Simulation summary

## YTi2Pb2Sb (space group P4mm, #99), at 2 GPa
DFT (LDA) results
calculated band-gap energy: 0.0 eV

## Cs5Cl3Br2 (space group Cmmm)
MACE-MPA-0 (machine-learned potential) results
enthalpy of formation: -2.0 eV/atom

## MoSn3S8 (space group Pm, #6)
DFT (LDA) results
remark: doubtful: it includes the strain energy of another functional's geometry
enthalpy of formation: -0.5 eV/atom

## In3GaSe3S (space group P3m1, #156), -3% biaxial strain in the (0001) plane
DFT (LDA) results
directionally averaged hole effective mass (harmonic mean): 0.305 m₀
strain-induced change in total energy: 14.44 meV/atom
average in-plane stress (tensile positive): -3.078 GPa

## InGa4P2Sb3 (space group R3m, #160)
DFT-PBEsol results
a: 4.197 Å
unit cell dimension c: 51.43 Å
density: 5.212 g/cm3
mean nearest-neighbor separation: 2.490 Å
shortest In–neighbor distance in the first coordination shell: 2.562 Å
first-shell In bond distance (max.): 2.820 Å

## Sc4In2GaAlN8 (space group Cm, #8)
DFT-PBEsol results
remark: doubtful
effective mass of electrons: 0.43 m₀

## Hf2Zr5CN6 (space group Cm, #8)
DFT-PBEsol results
shortest Zr–neighbor distance in the first coordination shell: 2.262 Å
first-shell Zr bond distance (max.): 2.328 Å

## WMoTe4, 2D form, +2.4% biaxial strain in its plane
DFT-PBEsol results
mean nearest-neighbor separation: 2.722 Å
vertical height h between the lowest and highest atoms: 3.549 Å
shortest Te–neighbor distance in the first coordination shell: 2.721 Å
first-shell Te bond distance (max.): 2.725 Å

## wurtzite MgSe (space group P63mc, #186), +4.5% biaxial strain in the (11-20) plane
MACE-MPA-0 (machine-learned potential) results
V/N: 29 Å^3/atom

## TlAg3Se2 (space group C2/m), -0.8% biaxial strain in the (001) plane
LAK results
remark: doubtful
directionally averaged hole effective mass (harmonic mean): 0.427 m₀

## Nd2CuO4 (space group I4/mmm, #139), +4.5% uniaxial strain along [100]
LDA (VWN) results
density of electronic states g(E) within roughly 0.2 eV on either side of the Fermi level: 3.026 states/eV per atom
spin polarization near E_F: 97.46 %
maximum spin magnetic moment on a single atom: 2.841 μB
expt.: Nd2CuO4 (I4/mmm): ordered moment 1.3 μB (for Nd, roughly, at 0.4 K, by neutron scattering, on a single crystal)

## BiAlO3 (space group R3m, #160), -1.2% biaxial strain in the (0001) plane
revTPSS results
calculated direct gap E_g,dir: 2.731 eV